DFT results

Compound & Symmetry & System & Functional & Calculated lowest direct band-gap energy E$_{dir}$ [eV] & measured \\
\hline
monoclinic Al$_2$GaInO$_6$ & Cm & +0.75% (010) biaxial strain & PBE0@PBE & 5.250 & - \\
cubic perovskite caesium calcium fluoride & - & shear strain of +2.25% between the [110] and [001] directions & GW (G0W0@PBE) & 10.49 & - \\
trigonal AlGaCu$_2$O$_4$ & P$\bar{3}$m1 & +1.2% (0001) biaxial strain & GW (G0W0@PBE) & 3.062 & - \\
CsRbPb2Br6 & P4/mmm & - & PBE+D3(BJ) & 1.776 & - \\
FeSi-type osmium monosilicide & - & - & GW (G0W0@PBE) & 0.896 & band gap 0.34 eV (cubic FeSi type, 300 K) \\
CdSn3O4 & Cm & - & LAK & 1.303 & - \\
TlInS2-II & R-3m & +4.5% shear strain between [0001] and [11-20] & HSE06@PBE & 1.634 & unstrained TlInS2 (monoclinic layered, C2/c): smallest direct gap 2.28 eV (300 K, optical measurements) \\
Y3Sc4GaN8 & Pmmm & +1% uniaxial strain along [100] & DFT-r2SCAN & 0.549 & - \\
Ga2AlN3 & P3m1 & at 12 GPa & PBE+D3 & 2.568 & Ga2AlN3 (alloy, P63mc): band gap 4.09 eV (film, photoluminescence peak) \\
monoclinic GeSi$_3$O$_8$ & C2/m & +2.4% (001) biaxial strain & HSE06@PBE & 5.304 & - \\
TiHfS$_4$ & - & ultrathin sheet & DFT (LDA) & 0.412 & - \\
cubic lanthanum zirconium oxide & Fd$\bar{3}$m & +4.5% uniaxial strain parallel to [001] & DFT-HSE06 & 5.442 & - \\